Simulation summary

GGA-PBE gives Cu2AuAsS4 (P-42m, no. 111) a mean atomic volume of 20.2 Å³/atom.
GGA-PBEsol gives ordered In0.6Al0.4P0.2Sb0.8 (R3m, no. 160) a formation energy per atom of -0.07 eV/atom.
WC predicts that ordered WS0.75Se1.25 (P3m1, no. 156) (P3m1 chemical order, 30% hetero-pairs) has a calculated band gap of 0.66 eV.
PET-OMat-S (machine-learned potential) gives ordered Ba0.5Ca0.5TiO3 (P4/mmm, no. 123) a mean atomic volume of 12.4 Å³/atom.
PET-MAD-S 1.6 (machine-learned potential) gives ordered W0.5Mo0.5O3 (P4mm, no. 99) (under an applied pressure of 9 GPa) (remark: without LO-TO splitting) a highest optical phonon frequency at Γ of 1054 cm⁻¹.
PBE+D3(BJ) gives η-AuSn4 (Ccce) an average DOS within approximately ±0.2 eV of the Fermi level of 0.432 states/eV per atom.
PET-OMat-S (machine-learned potential) gives GaBP2 (R3m, no. 160) a mean atomic volume of 16.1 Å³/atom.
GGA-PBE predicts that beta-CuCNS (P63mc, no. 186) has a formation energy per atom of 0.14 eV/atom.
SevenNet-0+D3(BJ) (machine-learned potential) gives CdHgTe2 (P-4m2) (+2% biaxial strain in the (100) plane) a wavenumber of the lowest-lying optical phonon at the Brillouin zone centre (negative if imaginary) of 21.14 cm⁻¹.
DFT-LDA gives simple cubic antimony a mean atomic volume of 28.5 Å³/atom. Measurements on it find a volume of 31.55 Å³/atom (diffraction).
SevenNet-0 (machine-learned potential) predicts that ordered LiTa0.5Nb0.5O3 (R-3, no. 148) (uniaxially strained by -1.2% along [0001]) has an elastic strain energy of 0.871 meV per atom and a σ (uniaxial, tension positive) of -2.103 GPa.
SevenNet-0 (machine-learned potential) predicts that Al2GaYO6 (R3, no. 146) has a mean atomic volume of 10.4 Å³/atom.